| Crystal | Space group | Case | measured | Theory | Remark | Result |
|---|---|---|---|---|---|---|
| hexagonal EuCo₄C | #191 | - | - | PBE+U | - | largest local magnetic moment (spin contribution) 6.720 μ_B |
| tetragonal MnCo₃ | #123 | - | - | DFT (PBEsol) | - | cell length a 2.781 Å; unit-cell edge length c 5.712 Å; ρ 8.713 g/cm³; mean NN distance 2.421 Å; minimum first-shell coordination distance d_min of Co 2.412 Å; distance from Co to its farthest first-shell neighbor 2.448 Å |
| Sn4SSe3 | Pm | - | - | rev-vdW-DF2 | - | electron effective mass 0.19 m_0 |
| rhombohedral In₂NAs | #160 | +1.5% biaxial strain in the (11-20) plane | - | optB88-vdW | doubtful | mean Fermi speed 3.496 10⁵ m/s |
| matlockite-type BiOCl | - | -2% uniaxial strain along [001] | unstrained BiOCl (P4/nmm): volume = 18.52 Å³/atom (diffraction) | r2SCAN+D4 | - | atomic volume 18 Å³ per atom |
| orthorhombic ScGaN₂ | #33 | - | - | DFT (PBE) | - | atomic volume 13 Å³ per atom |
| orthorhombic W₂C | - | - | - | DFT (PBEsol) | - | distance from W to its farthest first-shell neighbor 2.113 Å |
| trigonal YLuO₃ | #156 | +2% biaxial strain in the (11-20) plane | - | DFT (PBE) | - | cell length a 3.656 Å; unit-cell edge length c 5.950 Å; ρ 7.668 g/cm³; mean NN distance 2.249 Å; minimum first-shell coordination distance d_min of O 2.153 Å; distance from O to its farthest first-shell neighbor 2.681 Å |
| orthorhombic ZrSiO₄ | #65 | - | ZrSiO4 (I41/amd): volume = 10.95 Å³/atom (diffraction) | PW91 | - | atomic volume 11 Å³ per atom |
| HfNbTi2Si4 | Pmmm | at 10 GPa | - | LAK | - | D(E) averaged from about 0.2 eV below to about 0.2 eV above EF 0.450 states/eV per atom |
| TiRuPtSi2 | I-4m2 | - | - | DFT (PBE) | - | product of resistivity and electron mean free path along the c direction 9.130 10⁻¹⁶ Ω m² |
| rhombohedral InF₃ | #167 | - | band gap = 8.2 eV | GW (G₀W₀@PBEsol) | - | calculated minimum direct band gap 7.481 eV |
| rhombohedral ScTlSe₂ | #166 | - | - | DFT (PBEsol) | - | atomic volume 25 Å³ per atom |
| hexagonal Cr₂PAs | #187 | - | - | revPBE | - | D(E) averaged from about 0.2 eV below to about 0.2 eV above EF 0.629 states/eV per atom; mean Fermi speed 3.476 10⁵ m/s; spin polarization P close to the Fermi level 25.05 %; largest local magnetic moment (spin contribution) 2.179 μ_B |
| TiMoCo3Al3 | R-3m | - | - | SCAN | - | D(E) averaged from about 0.2 eV below to about 0.2 eV above EF 0.569 states/eV per atom; spin polarization P close to the Fermi level -14.38 %; largest local magnetic moment (spin contribution) 1.658 μ_B |
| Si5Ge3Sn2 | R3m | - | - | PET-OMat-S (machine-learned potential) | - | atomic volume 24 Å³ per atom |
| hcp Co | - | - | ordered moment = 1.71 μB (powder, for Co) | revPBE | - | D(E) averaged from about 0.2 eV below to about 0.2 eV above EF 0.898 states/eV per atom; spin polarization P close to the Fermi level -66.98 %; largest local magnetic moment (spin contribution) 1.646 μ_B |
| trigonal InGaAl₂S₆ | #164 | - | - | DFT (PBEsol) | - | ρ 3.648 g/cm³; mean NN distance 2.396 Å; cell length a 3.879 Å; unit-cell edge length c 15.05 Å; mean first-shell distance at the S site 2.412 Å |
| InScZnO4 | R3m | +3% uniaxial strain along [1-100], other dimensions held | - | MACE-MPA-0+D3(BJ) (machine-learned potential) | - | energy relative to the unstrained structure 7.827 meV/atom; uniaxial stress (tension positive) 6.357 GPa |
| orthorhombic ZrGe₂SiO₈ | #65 | -1.6% biaxial strain in the (001) plane | - | revPBE | - | atomic volume 10 Å³ per atom |
| hexagonal Li₂MnV₃O₈ | #186 | - | - | DFT (PBE) | - | cell length a 5.758 Å; unit-cell edge length c 9.765 Å; ρ 4.141 g/cm³; mean NN distance 1.921 Å; minimum first-shell coordination distance d_min of O 1.805 Å; distance from O to its farthest first-shell neighbor 2.184 Å |
| ZrSnN₂Cl₂ | - | freestanding sheet, +2% biaxial strain in its plane | - | HSE06@PBE | - | CBM depth below vacuum 5.3 eV |
| Mo6PbS8 | R-3 | +3% biaxial strain in the (0001) plane, other dimensions held | - | DFT (PBEsol) | - | energy relative to the unstrained structure 14.29 meV/atom; average in-plane stress (tensile positive) 3.837 GPa |
| InAs | Immm | - | InAs (F-43m): formation enthalpy = -58.6 kJ/mol (298 K) | PBE+rVV10L | - | heat of formation -0.1 eV/atom |
| rhombohedral TiRuO₃ | #161 | -1% uniaxial strain along [0001] | - | DFT (PBEsol) | - | atomic volume 10 Å³ per atom |
| Pb2ScNbO6 | Amm2 | - | - | MACE-MPA-0 (machine-learned potential) | - | lowest zone-center optical phonon frequency (negative if imaginary) 42.48 1/cm |
| orthorhombic IrNiSi₂ | #25 | - | - | DFT (PBEsol) | - | D(E) averaged from about 0.2 eV below to about 0.2 eV above EF 0.285 states/eV per atom; mean Fermi speed 5.438 10⁵ m/s |
| rhombohedral InGa₄As₂Sb₃ | #160 | - | - | DFT (PBEsol) | - | ρ 5.518 g/cm³; mean NN distance 2.550 Å; cell length a 4.261 Å; unit-cell edge length c 52.18 Å; ⟨d⟩ from the As site to its 4 NNs 2.558 Å |
| β-Y₂Si₂O₇ | #12 | +3% biaxial strain in the (001) plane, other dimensions held | - | DFT (PBEsol) | - | energy relative to the unstrained structure 22.96 meV/atom; average in-plane stress (tensile positive) 9.069 GPa |
| orthorhombic NbReSn₂S₈ | #25 | - | - | DFT-LDA | doubtful: it includes the strain energy of another functional's geometry | heat of formation -0.5 eV/atom |
| orthorhombic Ti₄V₃Mn₅ | #38 | - | - | DFT (PBE) | - | cell length a 7.884 Å; length of lattice vector b 4.856 Å; unit-cell edge length c 8.433 Å |
| orthorhombic La₂PdCoSi₄ | #38 | - | - | WC | doubtful: it includes the strain energy of another functional's geometry | heat of formation -0.7 eV/atom |